Simulation summary

- B-V2O5 (space group C2/c, #15), shear strain of +4.5% between the [001] and [010] directions: DD-PBE0 computed electronic band gap 2.40 eV; vs lab value: unstrained V2O5 (orthorhombic layered (Pmmn)): optical gap 2.38 eV (optical reflectance)
- kesterite-type Ag2ZnGeS4, constrained to the Ag2ZnSiS4 lattice: r2SCAN meta-GGA lowest optical-branch frequency at the BZ center (negative for an imaginary mode) 21.27 1/cm, mean electronic dielectric constant ε_∞ 6.517, long-wavelength refractive index n_∞ averaged over polarisation directions 2.553
- Cs1 Li1 Mn1 Te2 (space group I-4m2, #119), ε_biax = +1.6% in the (001) plane: DFT (PBEsol) (remark: not the ground state; without LO-TO splitting) highest optical phonon frequency at Γ 316 1/cm
- Pt2 Te1 (space group P63/mmc, #194): r2SCAN meta-GGA cell volume per atom 19.6 Å³ per atom
- Fe2 Ni1 Pb1 (space group F-43m, #216): PBEsol+DMFT maximum long-time d-shell magnetic moment in the paramagnetic phase 2.592 μ_B, maximum short-time (τ = 0) d-shell moment 2.767 μ_B
- PtZn2In (space group I-4m2): r2SCAN meta-GGA mass per unit volume 11.50 g/cm^3, mean nearest-neighbour (NN) spacing 2.815 angstrom, unit-cell edge length a 4.015 angstrom, cell parameter along the c axis 7.893 angstrom, ⟨d⟩ from the Zn site to its 12 NNs 2.823 angstrom
- Nb1 W3 (space group P4/mmm, #123): DFT-LDA cell volume per atom 15.7 Å³ per atom
- Nb2WCN2 (space group Amm2), +1.5% shear strain between [010] and [001]: HSE06 hybrid DFT computed electronic band gap 0.00 eV
- B1 ZnTe: DFT (PBEsol) density of states N(E) averaged over approximately E_F ± 0.2 eV 0.512 states/eV per atom, mean magnitude of the group velocity on the Fermi surface 6.630 10⁵ m/s
- C1 F1 La1 O3 (space group P-62m, #189), shear strain of +1.2% between the [0001] and [11-20] directions: r2SCAN meta-GGA (remark: without LO-TO splitting) highest optical phonon frequency at Γ 1467 1/cm
- B2 Ga1 P3 (space group P3m1, #156), (0001)-plane biaxial strain: +1.6%, cell clamped out of plane: WC (remark: doubtful: the gap is so narrow that the bands may be crossed or inverted) computed electronic band gap 0.06 eV
- CrB-type NbB, ε_biax = +0.8% in the (001) plane: r2SCAN meta-GGA computed electronic band gap 0.00 eV; vs lab value: unstrained NbB (Cmcm): band gap 0 eV (a metal, no gap)
- In3 S1 (space group R-3m, #166): LAK cell volume per atom 28.4 Å³ per atom
- YRu2GeSi (space group I4mm): HSE06 hybrid DFT computed electronic band gap 0.00 eV
- Sr2As2O2Te3 (space group C2/m): DFT (PBEsol) ΔH_f -1.32 eV atom⁻¹
- Cd1 Cu2 S2 Sn1 Te2 (space group Fmm2, #42): HSE06 hybrid DFT computed electronic band gap 0.56 eV
- baddeleyite-type TiO2 (space group P21/c), +1.5% shear strain between [100] and [010]: HSE06 hybrid DFT computed E_g (direct) 3.929 eV; vs lab value: unstrained TiO2 (anatase, I41/amd): smallest direct gap 3.5 eV
- Cd1 Li2 S2 Si1 Te2 (space group Fmm2, #42): DFT (PBEsol) bulk modulus B_0 34 GPa
- MgHgZn3Se5 (space group R3m): PBEsol+D3 directionally averaged hole effective mass (harmonic mean) 0.214 m₀
- C1 Nb1 Si1 Zr1 (space group P-3m1, #164), constrained to the ZrNbCGe lattice: HSE06 hybrid DFT computed electronic band gap 0.00 eV
- 1T-HfSe2 (space group P-3m1), -0.8% uniaxial strain along [1-100]: vdW-DF3-opt1 strain energy 0.578 meV/atom, applied uniaxial stress (σ > 0 for tension) -0.934 GPa
- ordered Sc0.5In0.25Al0.25N (space group P4mm, #99), ε_biax = +2.25% in the (001) plane: TPSSh computed electronic band gap 1.02 eV
- Ca1 Na1 Sb1 (space group F-43m, #216): MN15 computed E_g (direct) 3.158 eV
- ordered Hg0.5Zn0.5Se (space group Pmc21, #26): PET-OMat-S (machine-learned potential) cell volume per atom 27.0 Å³ per atom
- Be1 Cd2 Te4 Zn1 (space group R3m, #160): DFT (PBEsol) (remark: without LO-TO splitting) highest optical phonon frequency at Γ 462 1/cm
- Ag1 Cu1 Sn1 Ti1 (space group F-43m, #216): r2SCAN meta-GGA density of states N(E) averaged over approximately E_F ± 0.2 eV 0.709 states/eV per atom, mean magnitude of the group velocity on the Fermi surface 2.915 10⁵ m/s
- Al3 As1 Ga1 N3 (space group Pm, #6): DFT-LDA density of states N(E) averaged over approximately E_F ± 0.2 eV 0.072 states/eV per atom
- TiZnAl (space group P-6m2): r2SCAN meta-GGA density of states N(E) averaged over approximately E_F ± 0.2 eV 0.418 states/eV per atom, mean magnitude of the group velocity on the Fermi surface 3.779 10⁵ m/s, direction-averaged ω_p 3.368 eV, ħω_p,ab 2.094 eV, intraband plasma energy for polarisation parallel to the c axis 5.027 eV, ⟨ρλ⟩ (orientational average) 18.65 10⁻¹⁶ Ω m²
- La2Ag2SiZn (space group P3m1), on the lattice of La2Ag2SiSn: BEEF-vdW computed electronic band gap 0.00 eV
- Hf2 Sn1 (space group I4/mcm, #140): MACE-MPA-0 (machine-learned potential) ΔH_f -0.24 eV atom⁻¹
- Cd2 Ge1 Si1 Sr1 (space group Fmm2, #42): HSE06 hybrid DFT computed electronic band gap 0.00 eV
- In2 Rh1 (space group Cmc21, #36): r2SCAN meta-GGA unit-cell edge length a 3.037 angstrom, cell parameter along the b axis 13.12 angstrom, cell parameter along the c axis 6.659 angstrom, mass per unit volume 8.322 g/cm^3, mean nearest-neighbour (NN) spacing 2.669 angstrom, minimum first-shell distance around In 2.654 angstrom